Calculated properties

Na₄AlGe in No. 164; DFT (r2SCAN); net spin moment: 0.00 μB/atom
SrSbH in No. 11; r2SCAN+rVV10; net spin moment: 0.00 μB/atom
Ca₃MgSi₂ in No. 31; r2SCAN+rVV10; net spin moment: 0.00 μB/atom
Sc₄N₃S in No. 12; DFT (r2SCAN); net spin moment: 0.00 μB/atom
Ca2TiSiO6 in Fm-3m; DFT (r2SCAN); net spin moment: 0.00 μB/atom
Ti₅TaGeSb in No. 25; DFT (r2SCAN); net spin moment: 0.55 μB/atom
skutterudite RuSb₃; DFT (r2SCAN) (remark: the magnetic order is undecided); net spin moment: 0.03 μB/atom
Ca3N2 in R-3c; DFT (r2SCAN); net spin moment: 0.00 μB/atom
CaMgAg in No. 62; DFT (PBEsol); net spin moment: 0.00 μB/atom
LiGaAl in No. 63; DFT (r2SCAN); net spin moment: 0.00 μB/atom
LiLa₂SbO₆ in No. 148; DFT (PBEsol); net spin moment: 0.00 μB/atom
CoIrP in No. 216; DFT (r2SCAN); net spin moment: 0.00 μB/atom
NaLiSn2Sb2 in P-3m1; DFT (r2SCAN); net spin moment: 0.00 μB/atom
CsNiP in No. 63; r2SCAN+rVV10; net spin moment: 0.00 μB/atom
ScMgRh₂ in No. 225; DFT (PBEsol); net spin moment: 0.00 μB/atom
Rb2TaO3(OH) in P1; DFT (r2SCAN); net spin moment: 0.00 μB/atom
CaGaF5 in C2/c; DFT (r2SCAN); net spin moment: 0.00 μB/atom
TcPtB in No. 166; DFT (PBEsol); net spin moment: 0.00 μB/atom
Zr₂TiGeO₈ in No. 35; DFT (r2SCAN); net spin moment: 0.00 μB/atom
CrSBr in Pmmn; DFT (r2SCAN) (remark: the magnetic order is undecided); net spin moment: 1.00 μB/atom [lab value: saturation moment per atom = 0.9167 μB (orthorhombic layered van der Waals, single crystal, in a saturating field, magnetization)]
PdSbPo in No. 29; r2SCAN+rVV10; net spin moment: 0.00 μB/atom
LiMg2Al2B10 in P6/mmm; DFT (r2SCAN); net spin moment: 0.00 μB/atom
CaNiSiN in No. 129; DFT (r2SCAN); net spin moment: 0.00 μB/atom
LiLuTe6 in Pm-3m; r2SCAN+rVV10; net spin moment: 0.00 μB/atom
CdAs2 in I4122; hybrid DFT (HSE06); net spin moment: 0.00 μB/atom
Be₂Os(CN)₆ in No. 164; r2SCAN+rVV10; net spin moment: 0.00 μB/atom
Na₃As₇ in No. 160; r2SCAN+rVV10; net spin moment: 0.00 μB/atom
NaSrAg₄ in No. 216; DFT (r2SCAN); net spin moment: 0.00 μB/atom
LaAsO4 in I41/a; hybrid DFT (HSE06); net spin moment: 0.00 μB/atom
RbMo₂SbO₈ in No. 54; r2SCAN+rVV10; net spin moment: 0.00 μB/atom
Ba₂CdTe in No. 225; r2SCAN+rVV10; net spin moment: 0.00 μB/atom
RbCdBr₃ in No. 62; r2SCAN+rVV10; net spin moment: 0.00 μB/atom